Calculated properties

r2SCAN meta-GGA gives monoclinic RuRhCo₄ (C2/m, No. 12) a DOS within ~0.2 eV of EF of 0.905 states/eV per atom, a spin polarization P close to the Fermi level of -53.27 % and a max. atomic spin moment ms of 2.106 μ_B.
optPBE-vdW gives triclinic C₇H₇BrN₂S (P1̄, No. 2) (P = 1 GPa) a volume of 11.3 A^3/atom. As measured, C7H7BrN2S (P-1) at ambient pressure has a volume of 11.90 Å³/atom (100 K, diffraction).
GGA-PBEsol predicts that monoclinic Cu₄Hf₂Se₅S (Pm, No. 6) has a formation enthalpy of -0.74 eV per atom.
PET-OMat-S+D3(BJ) (machine-learned potential) gives monoclinic W₂TiS₅Te (Cm, No. 8) (+0.5% equibiaxial strain in (001)) a volume of 19.1 A^3/atom.
HSE06 hybrid DFT predicts that orthorhombic In₇Sn₅ (Pmm2, No. 25) (remark: doubtful: it includes the strain energy of another functional's geometry) has a formation enthalpy of 0.07 eV per atom.
PET-OMAD-S+D3(BJ) (machine-learned potential) gives orthorhombic Mg₂CdS₂Te (Cmc2₁, No. 36) (under biaxial strain of +4.5% in the (001) plane, other dimensions fixed) an energy difference ΔE with respect to the unstrained lattice of 34.35 meV atom⁻¹ and a half-trace of the in-plane stress tensor (compression negative) of 4.412 GPa.
HSE06+D3(BJ) predicts that triclinic C₃H₃N₃S₃ (P1̄, No. 2) (P = 2 GPa) (remark: doubtful: the cell may not be fully relaxed; without LO-TO splitting) has a highest-frequency Γ mode without LO–TO splitting of 3372 cm⁻¹.
GGA-PBEsol gives tetragonal Fe₄CoPd₃ (P4/mmm, No. 123) a DOS within ~0.2 eV of EF of 0.777 states/eV per atom, a spin polarization P close to the Fermi level of -63.47 % and a max. atomic spin moment ms of 2.962 μ_B.
HSE06 hybrid DFT gives monoclinic Rb₂SrSn₂S₄ (C2/m, No. 12) (+2% equibiaxial strain in (001)) a computed energy gap of 1.39 eV.
PET-MAD-S 1.6 (machine-learned potential) predicts that tetragonal FrRb₂VTe₄ (I4̄2m, No. 121) has a lowest optical-branch frequency at the BZ center (negative for an imaginary mode) of 27.77 cm⁻¹.
OFR2 gives Hf3AuN (Pm-3m) (-2% biaxial strain in the (110) plane) a volume of 16.2 A^3/atom.
GGA-PBEsol gives rhombohedral YGaB₂O₆ (R3̄, No. 148) a C13 of 111.4 GPa, a C33 of 206.7 GPa, a C44 of 69.60 GPa, a Voigt-Reuss-Hill Poisson ratio ν_VRH of 0.310, a speed of sound (longitudinal, polycrystalline) of 7.719 km/s and a S-wave velocity of the polycrystalline material of 4.051 km/s.
r2SCAN meta-GGA gives YZn4Ga2 (Cmmm) (at 5 GPa) an a-axis lattice constant of 3.991 Å, a lattice constant b of 14.22 Å, a lattice parameter c of 3.955 Å, a crystallographic density Dx of 7.247 g/cm^3, a mean nearest-neighbour distance of 2.537 Å and an average nearest-neighbor distance at the 16-coordinate Y site of 3.195 Å.
optB86b-vdW gives Pt2Fe5Pd3 (P2/m) a net spin moment of 1.59 μB per atom.
MACE-MPA-0 (machine-learned potential) gives orthorhombic IrNi₅CuAg (Immm, No. 71) a lowest optical-branch frequency at the BZ center (negative for an imaginary mode) of 46.50 cm⁻¹.
GGA-PBEsol predicts that monoclinic SrCaMg₄O₆ (C2/m, No. 12) (under biaxial strain of +1.5% in the (001) plane, other dimensions fixed) has an energy difference ΔE with respect to the unstrained lattice of 4.711 meV atom⁻¹ and a half-trace of the in-plane stress tensor (compression negative) of 4.445 GPa.
PBEsol+DMFT gives monoclinic CsCrAs₂S₇ (C2, No. 5) (remark: not the ground state) a largest long-lived d-shell local moment in the paramagnetic state of 3.101 μ_B and a highest instantaneous on-site magnetic moment of the d electrons of 3.307 μ_B.
GGA-PBEsol gives orthorhombic InBr (Cmcm, No. 63) (-4.5% equibiaxial strain in (010)) a lowest optical-branch frequency at the BZ center (negative for an imaginary mode) of 26.95 cm⁻¹.
HSE06 hybrid DFT predicts that orthorhombic TaRuCoAl (Pmmm, No. 47) has a volume of 14.1 A^3/atom.
GGA-PBEsol predicts that orthorhombic MgLaNO (Pca2₁, No. 29) has a lowest optical-branch frequency at the BZ center (negative for an imaginary mode) of 99.17 cm⁻¹.
AM05+U gives tetragonal Cu₆TaVTe₈ (P4̄m2, No. 115) an electron band mass of 1.78 m_e.
PET-MAD-S 1.6 (machine-learned potential) gives rhombohedral Mg₅BeSSe₅ (R3, No. 146) a B0 of 52 GPa.
HSE06 hybrid DFT gives trigonal GaAl₂As₃ (P3m1, No. 156) (under biaxial strain of +3.6% in the (0001) plane, other dimensions fixed) a computed lowest direct bandgap of 1.369 eV, a hole effective mass (harmonic mean over directions) of 0.200 m_e and a half-trace of the in-plane stress tensor (compression negative) of 5.890 GPa.
SCAN+rVV10 gives C2As2F12N2Te4 (P21/c) a computed energy gap of 1.66 eV.